Formula	Space group	lab value	Method	Volume [Å³ per atom]
NiAl2	I4/mmm	-	r²SCAN	14.9
Hf₄PdAg	P4/mmm	-	GGA-PBEsol	19.4
Ge3As2Se6	R-3m	-	vdW-DF3-opt2	22.6
NiCr2O4	I41md	NiCr2O4 (I41/amd): volume 10.22 Å³/atom (200 K, diffraction)	r²SCAN	10.2
Dy₄Te₃S₄	C2/m	-	r²SCAN	27.7
Ca₃Sn₂O₇	Cmc2₁	-	r2SCAN+rVV10	12.9
YZn₅	P6/mmm	volume 17.00 Å³/atom (diffraction)	r²SCAN	16.6
Pr₃Th₅As₈	R-3m	-	r²SCAN	27.5
TiNbSe₅	P-1	-	r2SCAN+rVV10	22.3
LiVSiO₄	Pnma	-	r2SCAN+U	9.9
Ni₂Bi₃	C2/m	-	r²SCAN	21.8
Nb3Te2	I4/mmm	-	r2SCAN+rVV10	22.6